Calculated properties

Crystal, Space group, Case, Functional, Remark, Result, measured
WMo2O8, "P-3m1, #164", +3% (0001) biaxial strain, r2SCAN+rVV10, -, ε_zz (z normal to the (0001) plane) -8.732 %, -
Li2MgCdAs2, P-4m2, -, PBEsol, -, formation energy from the elements -0.6 eV/atom, -
Au5GeSb, "P4/mmm, #123", -, MACE-MPA-0 (machine-learned potential), without LO-TO splitting, ω_max(Γ) 140 cm-1, -
Ba2IrZnN, "P4/mmm, #123", -, HSE06, -, calculated E_g 0.0 eV, -
NiAg3In2, "P-3m1, #164", -, HSE06, -, calculated E_g 0.0 eV, -
cubic Cu3N, -, +2.25% (001) biaxial strain, PBEsol, -, lowest zone-center optical phonon frequency (negative if imaginary) 87.18 cm-1, -
h-BN-type MgO, -, -1.5% (11-20) biaxial strain, MACE-MPA-0 (machine-learned potential), -, energy difference ΔE with respect to the unstrained lattice 2.592 meV per atom; average in-plane stress (σ_xx + σ_yy)/2 (tensile > 0) -2.451 GPa, -
wolframite NiWO4, -, +1.5% (010) biaxial strain, B1WC, not the ground state, net magnetization 0.3 μ_B/atom, -
BaBi2S2O4, "C2, #5", -, GW (G0W0 from HSE06), -, calculated E_g 2.5 eV, -
Mg2SnPbS2Se2, "Cm, #8", -2% uniaxial deformation along [001], r2SCAN+rVV10+SOC, -, calculated lowest direct bandgap 1.466 eV, -
Sr2PtH4, "I4/mmm, #139", -, BEEF-vdW, -, formation energy from the elements -0.6 eV/atom, -
LiNbO3-type ZnSnO3, R3c, +1% biaxial strain in the (11-20) plane, r²SCAN, -, energy difference ΔE with respect to the unstrained lattice 2.123 meV per atom; average in-plane stress (σ_xx + σ_yy)/2 (tensile > 0) 2.992 GPa, -
Bi2OSe2, "Cmc21, #36", -, HSE06, -, calculated E_g 1.6 eV, -
KMg2BO3Cl2, "R32, #155", -, PBEsol, -, formation energy from the elements -2.4 eV/atom, -
MgCdInBi, "Pmmm, #47", "-2.4% [001] uniaxial strain, lateral dimensions fixed", HSE06, -, calculated E_g 0.0 eV, -
stannite Cu2MgSnS4, -, -, HSE06, -, calculated E_g 1.5 eV, band gap = 1.6 eV
In3Ga3Sb2P4, "Cm, #8", -0.8% (001) biaxial strain, PBEsol, -, volume per atom 25 Å3/atom, -
LiKHgTe, F-43m, -, PBEsol, -, electron effective mass m* 0.31 m₀, -
CdAl4P4Te, "R3m, #160", +2% uniaxial deformation along [11-20], SevenNet-0 (machine-learned potential), -, lowest zone-center optical phonon frequency (negative if imaginary) 30.73 cm-1, -
Ca3SnSe4, "Cmmm, #65", -, r²SCAN, -, bulk modulus K 52 GPa, -
LiNbO3-type MgTiO3, R3c, -, PET-OMAD-S (machine-learned potential), -, bulk modulus K 167 GPa, "MgTiO3 (R-3): bulk modulus = 161 GPa (single crystal, high-pressure single-crystal X-ray diffraction)"
Cd4Hg2S3TeSe2, "Cm, #8", -2.4% (001) biaxial strain, GW (G0W0 from r2SCAN), -, calculated E_g 0.6 eV, -
Al5N2P3, "R3m, #160", -, PBEsol, -, "elastic constant C44 43.80 GPa; Voigt-Reuss-Hill Poisson ratio ν_VRH 0.294; hardness (Vickers, empirical estimate) 7.675 GPa; longitudinal acoustic velocity (polycrystalline average) 8.125 km s⁻¹; aggregate shear-wave velocity V_S 4.386 km s⁻¹; Debye temperature (elastic) 577.5 K", -
Rb2ThCl4IBr, "Cm, #8", -, HSE06, -, volume per atom 39 Å3/atom, -
hexagonal BN, -, -, r2SCAN+rVV10, -, volume per atom 9 Å3/atom, volume = 9.04 Å³/atom (diffraction)
Hf2Au3Li, "P4mm, #99", -, r2SCAN+D3(BJ), -, formation energy from the elements -0.4 eV/atom, -
A15 Ta3Ge, Pm-3n, -, MS-B86bl, -, electronic density of states near the Fermi level (within about 0.2 eV) 1.066 states/eV per atom, -
La6Al2NO, "Fm-3m, #225", -, r²SCAN, -, volume per atom 26 Å3/atom, -
MgCdS2, "C2/m, #12", -, PBEsol, -, a-axis lattice constant 6.812 angstrom; b 3.934 angstrom; density ρ 3.490 g/cm^3; average nearest-neighbour interatomic distance 2.378 angstrom; average bond length from Cd to its 2 closest atoms 2.305 angstrom, -
Sc2Ag4Cu2B, "I4/mmm, #139", in the Sc2Rh4Cu2B lattice, r²SCAN, -, average nearest-neighbour interatomic distance 2.206 angstrom; average distance from the Ag site to its first coordination shell 2.121 angstrom, -
NaSr2LaSe4, "P2/m, #10", -1% (001) biaxial strain, r²SCAN, -, maximum distance from Se to its first-shell neighbors 3.140 angstrom; ε_zz (z normal to the (001) plane) 0.787 %, -
CdSnO3, "P21/m, #11", -1.5% uniaxial deformation along [010], PBEsol, doubtful, "orientationally averaged electronic relative permittivity ε_r,∞ 4.594; mean long-wavelength refractive index 2.143", -